formula, space group, system, method, remark, result, measured
SrCuNiP2, I-4m2, "Co_Ni, 1 out of 5", PBEsol, -, substitutional energy 0.30 eV, -
Bi3O4Cl, P4/mmm, -, HSE06, -, volume 17.5 Å^3/atom, "Bi3O4Cl (C2/c): volume = 18.66 Å³/atom (293 K, diffraction)"
NaFeO6I, P312, "(11-20) surface plane, d_slab = 5.0 Å", HSE06, -, valence band maximum below the vacuum level 8.09 eV, -
Ta2NbMo5, I4/mmm, -, PBEsol, -, volume 16.1 Å^3/atom, -
lutetium vanadate, C2/c, "Re_Lu, 1 out of 4", TM, doubtful, calculated width of the largest electronic gap close to EF 1.275 eV, undoped LuVO4 (I41/amd): band gap = 3.8 eV (single crystal)
CdZnSiO4, P2/m, -, PBEsol, -, G_Hill 68.68 GPa; isotropic Young's modulus in the Voigt–Reuss–Hill (VRH) scheme 184.4 GPa; Poisson's ratio (Voigt–Reuss–Hill average) 0.342; longitudinal wave velocity of the polycrystalline aggregate 6.689 km/s; vt (polycrystal) 3.276 km/s; Debye temperature from elastic constants 508.4 K, -
VTeSe4, C2/m, "Sb_Te, 1 out of 6", rVV10, -, substitutional energy -0.55 eV, -
PdIn2, I4/mcm, "neutral In-on-Pd antisite, 24-atom cell", GAM, -, density of states within about 0.4 eV of the Fermi energy 0.408 states/eV per atom, -
BaCaCdAs2, Cmc2_1, "(100) surface plane, d_slab = 6.6 Å", r2SCAN+rVV10, -, valence band maximum below the vacuum level 3.81 eV, -
Co4PtNi, Pmm2, -, HSE06, doubtful: it includes the strain energy of another functional's geometry, E_f -0.14 eV/atom, -
W2MoSe2Te4, P-6m2, "Fe substituting for Mo, 1 in 4", TM, "doubtful: the moment doesn't fit the electron count, so bands are partly filled on this k-mesh", net magnetic moment of the simulation cell (spin only) 2.23 μ_B; maximum site-projected spin moment 2.393 μ_B, -
A15 Cr3Ge, -, -, LAK, -, density of states within about 0.4 eV of the Fermi energy 0.744 states/eV per atom, -
Ba4PtPdBr2, P2/m, "Br_i⁰, 32-atom simulation cell, with respect to the elemental phases", vdW-DF-cx, doubtful: it includes the strain energy of another functional's geometry, E_f -2.71 eV, -
W2Pt4Ni3, -, "(100) thin film, approximately 8 Å thick, indexed in the ordered unit cell, with Co on the outermost Ni sites", PBEsol, -, density of states within about 0.2 eV of the Fermi energy 0.880 states/eV per atom; electron spin polarization in an energy window around EF -34.56 %; maximum site-projected spin moment 1.540 μ_B, -
CsYIn2Br6, R3, "Y_In⁰ (site 2 of 2), 30-atom simulation cell, with respect to the elemental phases", HSE06, doubtful: it includes the strain energy of another functional's geometry, E_f -0.02 eV, -
Sr3In2P4, Pnnm, "Tl_In, dopant: Tl, 12.5%", HSE06, -, "cell parameter a 6.927 Å; lattice parameter b 16.32 Å; unit cell dimension c 4.303 Å; ⟨dNN⟩ (dopant site, 4-fold coordination) 2.661 Å; per-atom volume change ΔV/V0 0.158 %", -